Compound; Space group; Case; Method; Remark; Result; expt.
HfCaLi2F8; I-4; O substituting for F (next to 1 Hf and 1 Li), site fraction 1/32; r2SCAN meta-GGA; -; "theoretical largest energy gap near the Fermi level 4.362 eV; theoretical HOMO-LUMO gap 2.300 eV"; -
GeSi2; P21/m; (100) surface plane, 11.0 Å slab, dangling bonds saturated with H; rev-vdW-DF2; -; ionisation energy 5.0 eV; -
L12 Fe3Ge; -; -; r2SCAN+rVV10; -; "electronic density of states near the Fermi level (within about 0.4 eV) 0.452 states/eV per atom; spin polarization near EF -5.16 %; maximum local spin moment 2.749 Bohr magnetons"; ordered moment 2.2 μB (for Fe, by magnetisation measurements)
V2Hf2C3N; Pmmm; neutral vanadium vacancy (next to 4 C and 2 N), 32-atom supercell, referenced to the pure elements; vdW-DF-cx; doubtful: it includes the strain energy of another functional's geometry; defect formation enthalpy ΔHf 3.9 eV; -
MgCdZn4O6; -; (100) film, about 13 Å thick ({001} on the underlying tetragonal axes); HSE06 hybrid DFT; -; electron affinity 3.9 eV; -
HgCd3SeTe3; P3m1; Sb substituting for Te (next to 4 Cd), site fraction 1/12; PET-MAD-S 1.6 (machine-learned potential); -; substitution energy E_sub 1.5 eV; -
Pb2SrO2Cl2; C2/m; 2D sheet, 1 monolayer; HSE06 hybrid DFT; -; theoretical min. direct gap 4.137 eV; -
PtSnSe4; -; 2D sheet; WC; -; electron affinity 4.7 eV; -